Computed values

Q: What does PBEsol give for Sr2ThO4 in Pbam?
A: The formation energy is -3.27 eV atom⁻¹.

Task: estimate the r2SCAN result for Co₂Ca₃O₆ in #167.
Answer: bulk elastic modulus 146 GPa
When it is measured, the bulk modulus is 154 GPa (powder, 295 K, synchrotron XRD in a diamond anvil cell to 32 GPa).

Q: What does r2SCAN give for the (013) SnCuZr surface in #62?
A: The E_vac − E_F is 4.20 eV.

Q: What does r2SCAN give for neutral V_Zn in Zn₂MgTe₃ in #9 (under zinc-rich conditions)?
A: The defect formation energy is 2.98 eV.

Q: What does a search for surface states (r2SCAN) give for AgZnInSe3 in Cm (remark: may differ on a face or cut of like energy)?
A: The surface band gap (semilocal DFT) is 0.38 eV.

Q: What does r2SCAN+rVV10 give for Mo₇AgSe₁₆ in #8?
A: The cell volume per atom is 21.1 Å^3/atom.

Q: What does r2SCAN give for SnPdSe₂ in #57?
A: The net spin moment is 0.00 μ_B/atom.

Q: What does r2SCAN give for Ga₈ZnNi₆ in #148?
A: The lowest formation energy of an A_B + B_A antisite defect pair is 0.02 eV.

Task: estimate the the study of a defect (r2SCAN, against HSE06's band edges) result for Alᵢ in cadmium pyrotantalate in #227.
Answer: defect formation energy E_f (E_F at midgap, most favorable chemical potentials) -1.38 eV and midgap interstitial formation energy E_form relative to the elemental phase -5.48 eV

Q: What does r2SCAN give for spinel SnInCuS₄ in #74?
A: The ρ is 4.85 g/cm^3, the signed distance to the hull of all other phases (positive above) is -17 meV atom⁻¹ and the cohesive energy is 3.63 eV atom⁻¹.
In experiments on SnInCuS4 (cubic, Fd-3m), the density is 4.86 g/cm³ (direct density measurement).

Q: What does r2SCAN give for MoLa₇Rb₂₄Sb₁₆O₄₈ in #164?
A: The formation energy is -2.07 eV atom⁻¹.

Task: estimate the rev-vdW-DF2 result for joséite-A (Bi₄TeS₂).
Answer: ρ 8.01 g/cm^3, signed distance to the hull of all other phases (positive above) 53 meV atom⁻¹ and electronic density of states at the Fermi level N(E_F) 0.09 per eV per atom
In the lab, it shows a density of 8.1 g/cm³ (joseite).